Simulation summary

DFT-LDA run on Ni2Ge (P-62m) finished: cell volume per atom = 11.2 Å^3/atom
SevenNet-l3i5 (machine-learned potential) run on AuTaS3 (Cmcm), P = 4 GPa finished: cell volume per atom = 18.3 Å^3/atom
PET-OMat-S (machine-learned potential) run on Zn2TiO4 (P4_322), +1.5% biaxial strain parallel to (001) finished: cell volume per atom = 11.3 Å^3/atom; vs experiment: unstrained Zn2TiO4 (P4322): volume 10.81 Å³/atom (diffraction)
DFT (r2SCAN) run on Ru5Si3 (Cmmm) finished: cell volume per atom = 12.9 Å^3/atom
TM run on PbO2 (I41/amd) finished: cell volume per atom = 16.3 Å^3/atom; vs experiment: PbO2 (P42/mnm): volume 13.87 Å³/atom (diffraction)
DFT (PBEsol) run on CoPdAu2In (P3m1), uniaxial strain ∥ [0001]: +2% finished: cell volume per atom = 17.7 Å^3/atom
DFT (PBEsol) run on NiAs-type AlAs (P6_3/mmc), uniaxial strain ∥ [0001]: -1% finished: cell volume per atom = 18.0 Å^3/atom; vs experiment: unstrained AlAs (F-43m): volume 22.67 Å³/atom (diffraction)
WC run on CdPbTe2 (P4/mmm) finished: cell volume per atom = 30.3 Å^3/atom
HISS run on CrPt2Cd (P4/mmm) finished: cell volume per atom = 15.8 Å^3/atom
GFN1-xTB (tight binding) run on ordered InP0.2As0.8 (Imm2), +1.5% biaxial strain parallel to (100) finished: cell volume per atom = 28.2 Å^3/atom
GAM run on Cu2CdGeSe2Te2 (C2), -2.4% biaxial strain parallel to (010) finished: cell volume per atom = 27.8 Å^3/atom
r2SCAN-L run on C15 NbCo2 (Fd-3m), -2.4% uniaxial strain along [111] finished: cell volume per atom = 12.4 Å^3/atom; vs experiment: unstrained NbCo2 (Fd-3m): volume 12.95 Å³/atom (diffraction)
HSE06+D3 run on C2H4O2SSe (Pc), uniaxial strain ∥ [010]: -1% finished: cell volume per atom = 11.9 Å^3/atom; vs experiment: unstrained C2H4O2SSe (Pc): volume 11.87 Å³/atom (173 K, diffraction)
DFT (r2SCAN) run on MgCdZn5O7 (R3m), at 7.5 GPa finished: cell volume per atom = 11.8 Å^3/atom
DFT (r2SCAN) run on MoCo3Si4 (R3), +0.5% biaxial strain parallel to (0001) finished: cell volume per atom = 11.8 Å^3/atom
hybrid DFT (HSE06) run on Pt6Ag2Zn (Fmmm), +3.6% biaxial strain parallel to (001) finished: cell volume per atom = 15.8 Å^3/atom
r2SCAN+D3(BJ) run on C2CdN2Se2 (C2/m), P = 0.5 GPa finished: cell volume per atom = 19.4 Å^3/atom
DFT (PBEsol) run on La2Hf2O7 (C2/m) finished: cell volume per atom = 17.7 Å^3/atom
rev-vdW-DF2 run on MoZrVS6 (P3m1) finished: cell volume per atom = 18.7 Å^3/atom
HSE06+D3 run on SiCl3 (R-3), -0.8% biaxial strain parallel to (0001) finished: cell volume per atom = 31.1 Å^3/atom
MACE-MPA-0 (machine-learned potential) run on Y3NiAg2 (P4/mmm) finished: cell volume per atom = 22.8 Å^3/atom
PET-OMAD-S (machine-learned potential) run on ordered Hf0.75Ti0.25P (P3m1) finished: cell volume per atom = 16.9 Å^3/atom
MACE-MPA-0 (machine-learned potential) run on Y4PSe2S (P2/m) finished: cell volume per atom = 23.1 Å^3/atom
r2SCAN+D3(BJ) run on ZrS2 (P6_3/mmc) finished: cell volume per atom = 22.6 Å^3/atom
PET-OMat-S (machine-learned potential) run on RbKCsP (P6_3mc) finished: cell volume per atom = 43.2 Å^3/atom
DFT (PBEsol) run on ordered Zr0.5Ti0.5S1.75Se0.25 (Cm), P = 4 GPa finished: cell volume per atom = 19.5 Å^3/atom
GFN1-xTB (tight binding) run on Ge2C3 (Imma) finished: cell volume per atom = 12.9 Å^3/atom
r2SCAN+D3(BJ) run on Ne (Fm-3m) (remark: doubtful: two programs disagree under rVV10) finished: cell volume per atom = 17.3 Å^3/atom
PET-MAD-S 1.6 (machine-learned potential) run on Pd2CuIn4 (C2/m), P = 1 GPa finished: cell volume per atom = 19.6 Å^3/atom
hybrid DFT (HSE06) run on Sr2TaPt4Si3 (P-4m2) finished: cell volume per atom = 18.9 Å^3/atom
r2SCAN+D3(BJ)-ATM run on TiAlRu (Pmma) finished: cell volume per atom = 14.9 Å^3/atom
PET-MAD-S 1.6 (machine-learned potential) run on Ta2GaC (R-3m) finished: cell volume per atom = 14.2 Å^3/atom